Simulation summary

Task: estimate the DFT (LDA) result for ordered Hf₀.₅Zr₀.₅O₂ (space group C2/c).
Answer: cell volume per atom 11 Å3/atom

Q: What does PET-MAD-S 1.6 (machine-learned potential) give for Cu4C2N3F3 (space group P-62m) (remark: doubtful: it includes the strain energy of another functional's geometry)?
A: The formation energy is 0.3 eV per atom.

Q: What does PBE+rVV10L give for an atomically thin sheet of W₂MoS₆ (uniaxially strained by +4.8% along a shortest lattice vector)?
A: The electron affinity χ is 4.2 eV.

Q: What does PET-OMat-S (machine-learned potential) give for Sn₂PbSi₅ (space group Cmm2) (-2% isotropic strain within the (001) plane)?
A: The cell volume per atom is 26 Å3/atom.

Task: estimate the GLLB-SC result for α-cesium lead bromide ([111] axis strained uniaxially by +1.6%).
Answer: electron effective mass m* 0.25 mₑ

Q: What does PET-OMat-S (machine-learned potential) give for NiCoAl₅ (space group R3m)?
A: The c44 is 29.12 GPa, the ν_VRH is 0.357, the polycrystalline longitudinal sound velocity is 5.990 km/s, the S-wave velocity of the polycrystalline material is 2.821 km/s and the θ_D^el is 391.3 K.

Task: estimate the DFT-PBEsol result for CsAuBr₂Cl (space group Cm) (under biaxial strain of +2% in the (100) plane, other dimensions fixed).
Answer: calculated lowest direct bandgap 0.535 eV

Q: What does PET-MAD-S 1.6 (machine-learned potential) give for zinc blende cadmium sulfide (pressurized to 4 GPa)?
A: The cell volume per atom is 24 Å3/atom.
When CdS (F-43m) at ambient pressure is measured, the volume is 24.81 Å³/atom (diffraction).

Q: What does DFT-PBEsol give for Sc2GaN3 (space group I4/mmm) (-2.4% uniaxial strain along [001])?
A: The cell volume per atom is 11 Å3/atom.

Task: estimate the DFT-PBE result for La₄Y₂O₉ (space group C2/m) (-2.25% isotropic strain within the (001) plane).
Answer: orientationally averaged effective hole mass (harmonic average) 1.610 mₑ

Task: estimate the GFN1-xTB (tight binding) result for rock salt indium nitride (space group Fm3̄m) ([001] axis strained uniaxially by -0.8%) (remark: without LO-TO splitting).
Answer: highest Γ-point phonon frequency 275 cm⁻¹
In experiments on InN (F-43m), the highest zone-centre phonon is 457 cm⁻¹ (film, Raman scattering).

Task: estimate the DFT (r2SCAN) result for TaVRu₂ (space group P4/mmm) (-1.5% isotropic strain within the (001) plane).
Answer: cell volume per atom 14 Å3/atom

Task: estimate the SevenNet-l3i5 (machine-learned potential) result for K₂OsH₅Br (space group I4mm) (remark: not the ground state; doubtful: it relaxed to a cell whose proportions differ from the given one's by over 8%).
Answer: cell volume per atom 20 Å3/atom

Q: What does PBE+U give for SrCaZr₂O₆ (space group Cmmm)?
A: The calculated lowest direct bandgap is 3.364 eV.

Task: estimate the DFT-PBEsol result for delafossite YCuO2 (space group R-3m) (-0.5% uniaxial strain along [0001]) (remark: without LO-TO splitting).
Answer: highest Γ-point phonon frequency 679 cm⁻¹

Q: What does DFT-PBE give for anti-Ruddlesden-Popper Sr₄P₂O?
A: The bulk elastic modulus is 50 GPa.

Q: What does DFT-PBEsol give for CrCuSeTe (space group P3m1) (-0.8% uniaxial strain along [0001]) (remark: doubtful)?
A: The average transverse strain is 0.322 %.

Q: What does DFT-PBE give for ordered In₀.₂₅Al₀.₇₅Sb (space group Pmm2) (remark: doubtful)?
A: The ε_∞ (isotropic average) is 14.70 and the long-wavelength refractive index n_∞ averaged over polarisation directions is 3.833.

Q: What does DFT-PBEsol give for InGaN2 (space group P3m1)?
A: The shear modulus (VRH average) is 71.25 GPa, the isotropic Young's modulus in the Voigt–Reuss–Hill (VRH) scheme is 185.1 GPa, the c11 is 248.0 GPa, the c12 is 105.7 GPa and the c13 is 91.76 GPa.

Q: What does DFT-PBE give for AuZn₃ (space group Pm3̄m)?
A: The c44 is 10.46 GPa, the ν_VRH is 0.434, the polycrystalline longitudinal sound velocity is 3.270 km/s, the S-wave velocity of the polycrystalline material is 1.119 km/s and the θ_D^el is 151.9 K.

Q: What does DFT-PBE give for Ta₃IrSi₄ (space group Pm)?
A: The calculated E_gap is 0.0 eV.

Task: estimate the MACE-MPA-0 (machine-learned potential) result for Fe₃ZnN (space group Pm3̄m).
Answer: lowest optical phonon frequency at Γ (imaginary shown as negative) 109.7 cm⁻¹

Q: What does MACE-MPA-0 (machine-learned potential) give for Zr₃Si₃N₈ (space group P6̄)?
A: The shear modulus (VRH average) is 14.05 GPa, the isotropic Young's modulus in the Voigt–Reuss–Hill (VRH) scheme is 40.27 GPa, the c11 is 107.5 GPa, the c12 is 101.0 GPa, the c13 is 72.08 GPa and the c33 is 221.4 GPa.

Task: estimate the PBE+D3(BJ) result for CaZnAsI (space group P3m1) (remark: without LO-TO splitting).
Answer: highest Γ-point phonon frequency 273 cm⁻¹

Q: What does DFT-PBEsol give for LiVO2 (space group P4/mmm) (remark: not the ground state)?
A: The cell volume per atom is 8 Å3/atom.

Q: What does MACE-MPA-0 (machine-learned potential) give for Li₂OsFeN₆ (space group R3̄) (pressurized to 8 GPa)?
A: The cell volume per atom is 9 Å3/atom.

Task: estimate the DFT-PBEsol result for a sheet of NbSnS4 (-0.75% uniaxial strain in its plane, at right angles to a shortest lattice vector).
Answer: resulting in-plane strain in the transverse direction 0.177 %

Task: estimate the PBE+D3(BJ) result for Mo2Se3Te (space group P3m1) (-2% biaxial strain in the (0001) plane).
Answer: calculated lowest direct bandgap 1.142 eV
When Mo2Se3Te (alloy, P63/mmc) is measured, the optical gap is 1.42 eV (1 layer, photoluminescence peak).

Task: estimate the DFT-PBEsol result for FeMn₂Pt (space group Pmmm) (lattice fixed to that of FePd₂Pt) (remark: doubtful).
Answer: DOS near E_F (about ±0.2 eV) 1.340 states/eV per atom

Q: What does DFT-PBE give for Ta₆Cr₃Fe₃C₂ (space group Imm2)?
A: The maximum site-projected spin moment is 1.380 μ_B.

Task: estimate the DFT-PBEsol result for diiron phosphide (space group Fm3̄m) (lattice fixed to that of Ir₂P).
Answer: ⟨d_NN⟩ 2.399 Å and average distance from the Fe site to its 4 nearest neighbors 2.399 Å

Q: What does rVV10 give for GeBiSb₃S₇ (space group P3m1)?
A: The orientationally averaged effective hole mass (harmonic average) is 0.397 mₑ.